Calculated properties

DFT-LDA predicts that CaZn2SnSi (space group I-4m2) has a volume of 20 Å3/atom.

GGA-PBEsol predicts that monoclinic yttrium sulfide (Y2S3) (space group C2/m) has a volume of 25 Å3/atom. When Y2S3 (P21/m) is measured, the volume is 23.57 Å³/atom (293 K, diffraction).

SOGGA predicts that BeAg2SnTe4 (space group I-4) has a volume of 29 Å3/atom.

r²SCAN gives orthorhombic Al-Cu compound AlCu (space group Cmcm) a volume of 13 Å3/atom. Experiment gives AlCu (C2/m) a volume of 14.03 Å³/atom (diffraction).

DFT-LDA gives orthorhombic Br3CsPb (+1.6% axial strain in the [001] direction) a volume of 34 Å3/atom. In experiments on unstrained Br3CsPb (Pnma), the volume is 39.66 Å³/atom (293 K, diffraction).

r²SCAN predicts that orthorhombic strontium magnesium titanium oxide (SrMg2Ti2O7) (space group Imm2) (-3% axial strain in the [100] direction) has a volume of 11 Å3/atom.

r2SCAN+rVV10 gives monoclinic ordered AuBr1.5Cl0.5 (space group Pm) (pressure: 8 GPa) a volume of 21 Å3/atom.

PET-MAD-S 1.6 (machine-learned potential) predicts that Pb2F2ClBr (space group P4mm) has a volume of 22 Å3/atom.

HSE gives monoclinic scandium bismuth selenide (Sc3Bi2Se) (space group C2/m) a volume of 25 Å3/atom.

GGA-PBEsol gives Ba2Sr2AsSbCl2 (space group P2/m) a volume of 35 Å3/atom.

PET-OMAD-S (machine-learned potential) gives trigonal scandium gold copper germanide (Sc2AuCuGe2) (space group P3m1) a volume of 17 Å3/atom.

HSE predicts that AlIn3P3Sb (space group Pm) (-1.2% uniaxial strain along [100]) has a volume of 26 Å3/atom.

GGA-PBEsol gives trigonal ordered Ga0.5Al0.5As0.25Sb0.75 (space group P3m1) a volume of 27 Å3/atom.

MS-B86bl gives tetragonal vanadium molybdenum germanide (VMo5Ge2) (space group P-4m2) a volume of 15 Å3/atom.

HSE gives rhombohedral ordered Sn0.25Ge0.625Si0.125 (space group R3m) a volume of 25 Å3/atom.

GGA-PBEsol gives trigonal Al-Ir-Sn compound AlIr2Sn2 (space group P-3m1) a volume of 18 Å3/atom.

HSE predicts that hexagonal C2Mo2SiTi (space group P63/mmc) has a volume of 11 Å3/atom.

GGA-PBEsol predicts that InB3As4 (space group P-4m2) has a volume of 17 Å3/atom.

r²SCAN gives orthorhombic Mn-Co-Ru-Bi compound Mn3CoRu5Bi3 (space group Imm2) a volume of 16 Å3/atom.

WC predicts that infinite-layer CaCuO2 has a volume of 12 Å3/atom.

r²SCAN predicts that cubic Nb-Co-Ni-Al compound NbCoNiAl (space group F-43m) (pressure: 1.5 GPa) has a volume of 13 Å3/atom.

GGA-PBEsol predicts that hexagonal zirconium telluride (ZrTe) (space group P63mc) has a volume of 27 Å3/atom. Measurements on ZrTe (P-6m2) find a volume of 23.68 Å³/atom (diffraction).

r²SCAN gives orthorhombic ordered Si0.5Ge0.5 (space group Fmmm) (pressure: 1 GPa) a volume of 22 Å3/atom.

PET-MAD-S 1.6 (machine-learned potential) predicts that ZrAuCuIn (space group F-43m) has a volume of 18 Å3/atom.